Simulation summary

Fe2As (diiron arsenide) [P4/nmm]; OFR2 (remark: in its own antiferromagnetic order); net moment: 0.00 μB per atom
Gd-Ni compound GdNi [Cmcm]; optB88-vdW (remark: in its own antiferromagnetic order); net moment: 0.00 μB per atom [experimental value: net moment = 3.6 μB/atom]
EuIr2Si2 [I4/mmm]; rev-vdW-DF2; net moment: 1.35 μB per atom
pyrite-type nickel diselenide; PBE+U (remark: in its own antiferromagnetic order); net moment: 0.00 μB per atom
HgCr2Se4 [Fd-3m]; LAK; net moment: 0.86 μB per atom [experimental value: net moment = 0.857 μB/atom (give or take 0.1, at 2 K, by magnetometry, on a single crystal)]
Co2TiSi [Fm-3m]; r2SCAN+rVV10; net moment: 0.50 μB per atom [experimental value: saturation moment per atom = 0.49 μB (L2_1)]
Gd(NO3)(OH)2 [P2_1]; r2SCAN+D3 (remark: in its own antiferromagnetic order); net moment: 0.00 μB per atom
alpha-Fe2O3 [R-3c]; r²SCAN (remark: in its own antiferromagnetic order); net moment: 0.00 μB per atom [experimental value: saturation moment per atom = 0.002 μB (α (hematite), in a saturating field, along perpendicular to [111], weak ferromagnetic moment of canted antiferromagnet)]
MnPS3 (manganese phosphorus trisulfide) [C2/m]; GGA-PBE (remark: in its own antiferromagnetic order); net moment: 0.00 μB per atom
USi3 [Pm-3m]; vdW-DF-cx; net moment: 0.00 μB per atom
hexagonal lutetium manganite [P6_3cm]; revPBE+D3; net moment: 0.27 μB per atom
rhodochrosite (manganese carbonate); revTPSS (remark: in its own antiferromagnetic order); net moment: 0.00 μB per atom
KEuPSe4 [P21/m]; LDA (remark: in its own antiferromagnetic order); net moment: 0.00 μB per atom
Ca4GdO(BO3)3 (gadolinium calcium oxyborate) [Cm]; PBE0 (remark: in its own antiferromagnetic order); net moment: 0.00 μB per atom
CuSO4·5H2O [P-1]; optB88-vdW; net moment: 0.05 μB per atom
ZrMo2 Laves phase; RPBE; net moment: 0.00 μB per atom
CsTi3Bi5 [P6/mmm]; r2SCAN+rVV10; net moment: 0.00 μB per atom
C14 NbMn2; BLYP (remark: in its own antiferromagnetic order); net moment: 0.00 μB per atom
thiospinel iron chromium sulfide; HSE06+D3 (remark: D3 may have made this false); net moment: 0.29 μB per atom [experimental value: saturation moment per atom = 0.214 μB (spinel)]
BaDy2CuO5 (barium dysprosium copper oxide) [Pnma]; B3LYP (remark: in its own antiferromagnetic order; 4f moments left out); net moment: 0.00 μB per atom
Heusler Co2TiSn [Fm-3m]; r2SCAN+rVV10; net moment: 0.50 μB per atom [experimental value: saturation moment per atom = 0.49 μB]
C15 ZrCr2 [Fd-3m]; OFR2; net moment: 0.00 μB per atom
Sr (strontium) [Fm-3m]; rev-vdW-DF2; net moment: 0.00 μB per atom
rhombohedral TiF3 [R-3c]; B3LYP; net moment: 0.25 μB per atom